DFT results

Crystal	Symmetry	System	Method	Volume [Å³/atom]	observed
GaRu$_{2}$Y$_{2}$	Immm	-	PBEsol	19	-
Hg$_{4}$SSe$_{2}$Te	R3m	-	r2SCAN	30	-
Al$_{2}$Pd$_{2}$MgCa	P$\bar{3}$m1	-	MS2	19	-
ordered AlSb$_{0.75}$As$_{0.25}$	R$\bar{3}$m	at 3 gigapascals	r2SCAN	21	-
Rh2Ga2Ge	P-3m1	-	SevenNet-0 (machine-learned potential)	16	-
In$_{2}$AlGaNAs$_{3}$	Pmm2	-	HSE06	22	-
Zr$_{2}$Si$_{2}$TeSe	P4mm	under biaxial strain of -2% in the (110) plane	PBEsol	19	-
Ir$_{2}$HfSc$_{2}$	P$\bar{3}$m1	+0.75% [11$\bar{2}$0] uniaxial strain	r2SCAN	20	-
Zr6AlGa2N3	C2/m	-	HSE06	16	-
NiAu7	Fm-3m	-	PBEsol	16	-
Al$_{4}$AgMg	C2/m	under biaxial strain of +0.8% in the (001) plane	PET-OMat-S (machine-learned potential)	18	-
ZnPb$_{2}$MgSe$_{4}$	P$\bar{4}$2m	-	PBEsol	31	-
CdMnSr$_{2}$O$_{2}$Se$_{2}$	Cm	-	r2SCAN	22	-
VTaP2	Imm2	-	optB88-vdW	15	-
TiNBr	R$\bar{3}$m	-1% [11$\bar{2}$0] uniaxial strain	r2SCAN+D3(BJ)	16	unstrained TiNBr (Pmmn): volume 18.26 Å³/atom (diffraction)
CuCd$_{2}$Ti$_{6}$	Fmmm	-	optPBE-vdW	18	-